Calculated properties

Calculations on trigonal Mn2NiO8 in P-3 (spins parallel) with PBEsol+SOC yield a largest atomic spin magnetic moment of 1.213 μ_B and a largest orbital moment magnitude on any atom of 0.117 μ_B.
With AM05+SOC, we obtain for rhombohedral Hf2S6V in R-3 a largest atomic spin magnetic moment of 1.024 μ_B and a largest orbital moment magnitude on any atom of 0.013 μ_B.
With mBJ, we obtain for rhombohedral Ba2LaO6Ru in R-3 (+2% uniaxial strain along [0001]) a largest atomic spin magnetic moment of 2.117 μ_B. As measured, unstrained Ba2LaO6Ru (P-1) has an ordered moment of 1.96 μB (powder, for Ru, neutron diffraction).
With HSE06, we obtain for a two-dimensional (2D) nanosheet of NpO5S (+2.4% biaxial strain in its plane) a largest atomic spin magnetic moment of 0.787 μ_B.